r2SCAN+rVV10 gives PbS (space group Cmcm) (P = 4 GPa) a unit cell dimension a of 4.035 Å, a lattice parameter b of 11.27 Å, a cell parameter along the c axis of 4.208 Å, a density of 8.307 g/cm³, an avg. NN distance r_NN of 2.670 Å and a shortest bond length from Pb to its first coordination sphere of 2.670 Å. Experiment gives PbS (cubic, Fm-3m) at ambient pressure a density of 7.5 g/cm³. DFT (r2SCAN) predicts that Ni2Mo3O8 (space group P63mc) (-2% biaxial strain in the (0001) plane) (remark: doubtful: this method may have relaxed the cell to another structure than the given one) has a unit cell dimension a of 5.640 Å, a cell parameter along the c axis of 10.34 Å, a density of 6.220 g/cm³, an avg. NN distance r_NN of 1.940 Å, a shortest bond length from O to its first coordination sphere of 1.842 Å and a longest O–neighbour distance in the first coordination sphere of 2.146 Å. Measurements on unstrained Ni2Mo3O8 (P63mc) find a = 5.757, c = 9.88 Å (300 K, powder diffraction). r2SCAN+rVV10 gives MoOBr2 (space group C2/m) (+3.6% (100) biaxial strain) a unit cell dimension a of 13.48 Å, a lattice parameter b of 3.902 Å, a cell parameter along the c axis of 7.067 Å, a density of 5.056 g/cm³, an avg. NN distance r_NN of 2.272 Å and a shortest bond length from O to its first coordination sphere of 1.951 Å. hybrid DFT (HSE06) gives Bi3Ba4LiO12 (space group Im-3m) (-1% [111] uniaxial strain) a unit cell dimension a of 8.468 Å, a density of 7.522 g/cm³, an avg. NN distance r_NN of 2.242 Å, a shortest bond length from Ba to its first coordination sphere of 2.968 Å, a longest Ba–neighbour distance in the first coordination sphere of 3.012 Å and a mean strain normal to the load axis of 0.252 %. DFT (r2SCAN) gives Al8N2P4SbAs (space group Fmm2) (+3% [001] uniaxial strain) a unit cell dimension a of 7.464 Å, a lattice parameter b of 7.487 Å, a cell parameter along the c axis of 21.39 Å, a density of 3.137 g/cm³, an avg. NN distance r_NN of 2.255 Å and a shortest bond length from As to its first coordination sphere of 2.416 Å. DFT (r2SCAN) gives Ga2Ir2La (space group P4/nmm) a unit cell dimension a of 4.314 Å, a cell parameter along the c axis of 10.17 Å, a density of 11.63 g/cm³ and an avg. NN distance r_NN of 2.657 Å. DFT (PBEsol) gives FeSnPb (space group Ima2) a unit cell dimension a of 5.351 Å, a lattice parameter b of 6.628 Å, a cell parameter along the c axis of 6.618 Å, a density of 10.80 g/cm³ and an avg. NN distance r_NN of 2.755 Å. DFT (r2SCAN) predicts that Sn2MoNb5 (space group P-4m2) (-1% (001) biaxial strain) has a unit cell dimension a of 5.204 Å, a cell parameter along the c axis of 5.316 Å, a density of 9.204 g/cm³, an avg. NN distance r_NN of 2.675 Å, a shortest bond length from Nb to its first coordination sphere of 2.562 Å and a longest Nb–neighbour distance in the first coordination sphere of 3.264 Å. DFT (PBEsol) gives ordered Cd0.5Zn0.5S (space group P3m1) (-1% (0001) biaxial strain) a unit cell dimension a of 3.898 Å, a cell parameter along the c axis of 19.75 Å, a density of 4.638 g/cm³, an avg. NN distance r_NN of 2.378 Å, a shortest bond length from S to its first coordination sphere of 2.311 Å and a longest S–neighbour distance in the first coordination sphere of 2.508 Å. DFT (r2SCAN) predicts that Y3PSb2 (space group P-3m1) (-0.75% biaxial strain in the (0001) plane) has a unit cell dimension a of 4.208 Å, a cell parameter along the c axis of 10.62 Å, a density of 5.518 g/cm³, an avg. NN distance r_NN of 2.974 Å, a shortest bond length from P to its first coordination sphere of 2.889 Å and a longest P–neighbour distance in the first coordination sphere of 2.889 Å. r2SCAN+D3(BJ) predicts that Pt3SSe5 (space group P31m) (+0.5% [11-20] uniaxial strain) has a unit cell dimension a of 6.407 Å, a cell parameter along the c axis of 5.203 Å, a density of 9.058 g/cm³, an avg. NN distance r_NN of 2.466 Å, a shortest bond length from S to its first coordination sphere of 2.413 Å and a longest S–neighbour distance in the first coordination sphere of 2.417 Å. r2SCAN+rVV10 predicts that Si2H7NS (space group Cc) (-0.75% (001) biaxial strain) has a unit cell dimension a of 6.120 Å, a lattice parameter b of 10.43 Å, an avg. NN distance r_NN of 1.376 Å, a shortest bond length from N to its first coordination sphere of 1.028 Å and a longest N–neighbour distance in the first coordination sphere of 1.048 Å. DFT (r2SCAN) gives Sr2Au3AlGe4 (space group P-4m2) (+1.6% uniaxial strain along [001]) a unit cell dimension a of 4.333 Å, a cell parameter along the c axis of 11.31 Å, a density of 8.472 g/cm³, an avg. NN distance r_NN of 2.751 Å, a shortest bond length from Al to its first coordination sphere of 2.659 Å and a longest Al–neighbour distance in the first coordination sphere of 2.659 Å. DFT (r2SCAN) gives PtZn8 (space group I4/mmm) (-1% biaxial strain in the (001) plane) a unit cell dimension a of 8.082 Å, a cell parameter along the c axis of 3.837 Å, a density of 9.515 g/cm³, an avg. NN distance r_NN of 2.686 Å, a shortest bond length from Zn to its first coordination sphere of 2.674 Å and a longest Zn–neighbour distance in the first coordination sphere of 2.709 Å. DFT (r2SCAN) gives CrPt6Au (space group P4/mmm) (no spin) a unit cell dimension a of 3.906 Å, a cell parameter along the c axis of 7.907 Å, a density of 19.54 g/cm³ and an avg. NN distance r_NN of 2.711 Å. r2SCAN+rVV10 predicts that SnAsSe (space group Pnna) has a unit cell dimension a of 5.445 Å, a lattice parameter b of 10.86 Å, a cell parameter along the c axis of 11.87 Å, a density of 5.160 g/cm³ and an avg. NN distance r_NN of 2.518 Å. DFT (PBEsol) gives ordered Pb2SnSe2.5Te0.5 (space group P3m1) (P = 8 GPa) a unit cell dimension a of 4.145 Å, a cell parameter along the c axis of 20.38 Å, a density of 8.700 g/cm³, an avg. NN distance r_NN of 2.912 Å, a shortest bond length from Pb to its first coordination sphere of 2.930 Å and a longest Pb–neighbour distance in the first coordination sphere of 3.071 Å. DFT (r2SCAN) predicts that Ga5In2PSb6 (space group R3m) (+3.6% [0001] uniaxial strain) has a unit cell dimension a of 4.329 Å, a cell parameter along the c axis of 77.70 Å, a density of 5.293 g/cm³, an avg. NN distance r_NN of 2.653 Å, a shortest bond length from In to its first coordination sphere of 2.771 Å and a longest In–neighbour distance in the first coordination sphere of 2.887 Å. DFT (r2SCAN) predicts that AlNb4Mo5 (space group P4/mmm) has a unit cell dimension a of 3.271 Å, a cell parameter along the c axis of 15.40 Å, a density of 8.851 g/cm³ and an avg. NN distance r_NN of 2.766 Å. DFT (r2SCAN) predicts that Nb5B6 (space group Cmmm) (-0.5% (001) biaxial strain) has a unit cell dimension a of 3.138 Å, a lattice parameter b of 22.68 Å, a cell parameter along the c axis of 3.315 Å, a density of 7.453 g/cm³, an avg. NN distance r_NN of 2.092 Å and a shortest bond length from Nb to its first coordination sphere of 2.368 Å. DFT (r2SCAN) gives In8Ge3 (space group C2/m) (remark: doubtful: the k-mesh, or the interpolation on it, may be too coarse) a unit cell dimension a of 9.972 Å, a lattice parameter b of 4.759 Å, a cell parameter along the c axis of 11.68 Å and a lattice parameter β (conventional cell) of 105.0 deg. r2SCAN+rVV10 gives 2H-WTe2 (space group P6_3/mmc) (-0.75% [11-20] uniaxial strain) a unit cell dimension a of 3.542 Å, a cell parameter along the c axis of 14.27 Å, a density of 9.447 g/cm³, an avg. NN distance r_NN of 2.723 Å, a shortest bond length from Te to its first coordination sphere of 2.723 Å and a longest Te–neighbour distance in the first coordination sphere of 2.728 Å. As measured, unstrained WTe2 (orthorhombic, Pmn21) has a density of 9.43 g/cm³ (298 K). hybrid DFT (HSE06) gives MnCr2SiSe6 (space group R3) a unit cell dimension a of 6.410 Å, a cell parameter along the c axis of 17.29 Å, a density of 5.351 g/cm³, an avg. NN distance r_NN of 2.490 Å, a shortest bond length from Mn to its first coordination sphere of 2.588 Å and a longest Mn–neighbour distance in the first coordination sphere of 2.743 Å. hybrid DFT (HSE06) gives Tl2Te (space group P-3m1) (+4.5% (0001) biaxial strain) (remark: doubtful: two programs disagree under PBEsol) a unit cell dimension a of 5.030 Å. DFT (PBEsol) predicts that ordered In0.5Ga0.5As0.5Sb0.5 (space group Pmmm) has a unit cell dimension a of 4.280 Å, a lattice parameter b of 4.456 Å, a cell parameter along the c axis of 4.714 Å, a density of 7.042 g/cm³ and an avg. NN distance r_NN of 3.089 Å. r2SCAN+D3(BJ) predicts that C14H14N4O4 (space group P-1) has a unit cell dimension a of 4.624 Å, a cell parameter along the c axis of 8.868 Å, a density of 1.526 g/cm³, an avg. NN distance r_NN of 1.135 Å and a longest O–neighbour distance in the first coordination sphere of 1.221 Å. r2SCAN+D3(BJ) gives C6N6O3 (space group P2_1) (P = 2 GPa) a unit cell dimension a of 5.464 Å, a lattice parameter b of 7.498 Å, a cell parameter along the c axis of 8.714 Å, a density of 1.986 g/cm³, an avg. NN distance r_NN of 1.255 Å and a shortest bond length from N to its first coordination sphere of 1.151 Å. Experimentally, C6N6O3 (P21) has a = 6.093, b = 7.504, c = 9.297 Å (293 K, on the paper's own axes). rVV10 gives C3H12GaN (space group R3m) a unit cell dimension a of 9.068 Å, a cell parameter along the c axis of 6.569 Å, a density of 1.404 g/cm³ and an avg. NN distance r_NN of 1.234 Å. In the lab, it shows a = 9.297, c = 6.665 Å (150 K, diffraction). DFT (r2SCAN) gives La3Rh2NiSn3 (space group P-62m) a unit cell dimension a of 7.556 Å, a cell parameter along the c axis of 4.121 Å, a density of 8.455 g/cm³ and an avg. NN distance r_NN of 2.894 Å. hybrid DFT (HSE06) gives BeCd6S3Te4 (space group R3m) (P = 8 GPa) a unit cell dimension a of 4.134 Å, a cell parameter along the c axis of 72.73 Å, a density of 5.971 g/cm³, an avg. NN distance r_NN of 2.490 Å, a shortest bond length from Be to its first coordination sphere of 2.345 Å and a longest Be–neighbour distance in the first coordination sphere of 2.466 Å. HSE06+D3 gives Al2Mg2S3Te2 (space group P-3m1) a unit cell dimension a of 3.928 Å, a cell parameter along the c axis of 16.12 Å, a density of 3.499 g/cm³ and an avg. NN distance r_NN of 2.418 Å. DFT (PBEsol) gives Zr2PdMn3Al2 (space group P3m1) a unit cell dimension a of 4.255 Å, a cell parameter along the c axis of 8.160 Å, a density of 6.587 g/cm³, an avg. NN distance r_NN of 2.556 Å, a shortest bond length from Pd to its first coordination sphere of 2.558 Å and a longest Pd–neighbour distance in the first coordination sphere of 2.850 Å.